1. GdW2O6N (Pa-3): r2SCAN mean atomic volume 22.2 Å^3/atom
2. TiTaIrPtGe2 (Pmc2_1, orthorhombic): HSE06 mean atomic volume 15.4 Å^3/atom
3. Cu2HgSiTeS3 (Cm, monoclinic): r2SCAN mean atomic volume 21.3 Å^3/atom
4. BaCu2O4 (Fmmm, orthorhombic): HSE06 mean atomic volume 15.8 Å^3/atom
5. SmAcBe2O5 (C2, monoclinic): r2SCAN mean atomic volume 11.5 Å^3/atom
6. LiZnGaAs2 (Fdd2, orthorhombic): r2SCAN mean atomic volume 19.4 Å^3/atom
7. Cs2CuNbTe4 (Pbcm, orthorhombic): r2SCAN mean atomic volume 40.1 Å^3/atom
8. WRuOs (Cmcm): r2SCAN mean atomic volume 14.5 Å^3/atom
9. ordered Zr0.5Ti0.5 (Pmmn, orthorhombic): r2SCAN mean atomic volume 20.6 Å^3/atom
10. ReRuOs (P2_1/m, monoclinic): r2SCAN mean atomic volume 14.0 Å^3/atom
11. As3Te4 (R-3m, rhombohedral): vdW-DF-cx mean atomic volume 26.5 Å^3/atom
12. LiBiSiS4 (P4/nbm): r2SCAN+rVV10 mean atomic volume 22.2 Å^3/atom
13. Zn2SnS2Cl4 (P-4m2, tetragonal): r2SCAN+rVV10 mean atomic volume 24.6 Å^3/atom
14. TaW3O12(NO2) (R-3m): r2SCAN+U mean atomic volume 14.5 Å^3/atom
15. La2Si2P5H (P2_1, monoclinic): r2SCAN mean atomic volume 20.6 Å^3/atom
16. cubic perovskite SrSiO3: r2SCAN0 mean atomic volume 9.6 Å^3/atom [observed: SrSiO3 (C2/c): volume = 14.92 Å³/atom (293 K, diffraction)]
17. Y3N2S (P-3m1, trigonal): r2SCAN mean atomic volume 16.7 Å^3/atom
18. MgGaAlO4 (Imma, orthorhombic): r2SCAN mean atomic volume 9.7 Å^3/atom
19. PdPb (P63/mmc): r2SCAN mean atomic volume 22.0 Å^3/atom
20. La3AlTiS7 (P6_3, hexagonal): r2SCAN mean atomic volume 23.2 Å^3/atom
21. kesterite Ag2ZnGeSe4: r2SCAN mean atomic volume 24.8 Å^3/atom
22. Co2Al2Si (P-3m1, trigonal): r2SCAN mean atomic volume 12.6 Å^3/atom
23. V3Mo2Ge3 (P6_3/mcm, hexagonal): PBEsol mean atomic volume 14.5 Å^3/atom
24. InTaF6 (Fm-3m, cubic): r2SCAN+rVV10 mean atomic volume 25.1 Å^3/atom